According to r2SCAN, gamma-titanium aluminide (external pressure of 5 GPa) has a mean atomic volume of 15.5 A^3/atom.
According to MACE-MPA-0 (machine-learned potential), Ru2GeTi (P4/mmm) has a mean atomic volume of 14.1 A^3/atom.
According to PET-OMAD-S (machine-learned potential), rock-salt KCl (Fm-3m) has an isotropic shear modulus μ (Hill approximation) of 9.80 GPa, a Young's modulus E in the Hill approximation of 24.86 GPa, a stiffness matrix element C11 of 41.25 GPa, a stiffness matrix element C12 of 6.20 GPa, a stiffness matrix element C44 of 6.51 GPa and a Hill-averaged Poisson ratio of 0.268. Experiment gives it a shear modulus of 9.4 GPa (sylvite, single crystal, 298 K), a Young's modulus of 24 GPa (single crystal, 298 K, forged), a C11 of 39.5 GPa (single crystal), a C12 of 6.6 GPa (rocksalt), a C44 of 6.33 GPa (NaCl structure, single crystal, ultrasonic pulse superposition) and a Poisson's ratio of 0.29 (rocksalt).
According to PBEsol, Pt (platinum) (Fm-3m) ((001)-plane biaxial strain: -1.2%) has an e-ph resistivity at 300 K (I ∥ ab) of 7.878 μΩ cm, a phonon contribution to the c-axis resistivity at 300 K of 7.673 μΩ cm, an e-ph coupling constant of 0.535 and an electronic MFP λe (T = 300 K) of 6.070 nm. Experiment gives unstrained Pt (Fm-3m) a resistivity of 10.5 μΩ cm (polycrystal, 293 K, handbook value) and an electron–phonon coupling constant of 0.6 (empirical, from tunnelling, Tc and specific heat). Experiment gives unstrained Pt (fcc, Fm-3m) a resistivity of 9.83 μΩ cm (273 K).